DFT results

r²SCAN+rVV10 predicts that IrI2Cl [C2/m] has a theoretical density of 6.68 g/cm^3, an energy above the convex hull of competing phases of 18 meV/atom and a cohesive energy Ec of 3.32 eV/atom.

r2SCAN meta-GGA gives Lu2Mo3O12 [C2/c] a calculated band gap of 3.5 eV.

r2SCAN meta-GGA predicts that Li4Mg3Hg [R3m] has a magnetic moment per atom of 0.0 μB/atom.

r²SCAN+U gives K2FeO4 [P-3m1] a theoretical density of 2.75 g/cm^3 and an energy above the convex hull of competing phases of 105 meV/atom. In the lab, K2FeO4 (Pnma) shows a density of 2.829 g/cm³.

vdW-DF3-opt2 predicts that GeAs2Te4 [R-3m] has a magnetic moment per atom of 0.0 μB/atom.

r2SCAN meta-GGA predicts that K2SrWO5 [C2] has a magnetic moment per atom of 0.0 μB/atom.

r2SCAN meta-GGA gives Na3ReN3 [Cmcm] an average volume per atom of 15 Å^3/atom.

HSE06 hybrid DFT gives AgInSnSe4 [Imma] a calculated direct band gap of 0.84 eV.

r²SCAN+rVV10 gives NaLiBe2N2 [P21] a calculated direct band gap of 2.74 eV.

r2SCAN meta-GGA gives Cs2ZrF6 [P63mc] an average volume per atom of 21 Å^3/atom. Experiment gives Cs2ZrF6 (P-3m1) a volume of 19.81 Å³/atom (diffraction).

r2SCAN meta-GGA predicts that K2Mn3Te4 [Ibam] has a theoretical density of 4.28 g/cm^3 and a cohesive energy Ec of 3.19 eV/atom.

r²SCAN+U gives NiAuF4 [P-1] a ΔHf of -1.6 eV/atom.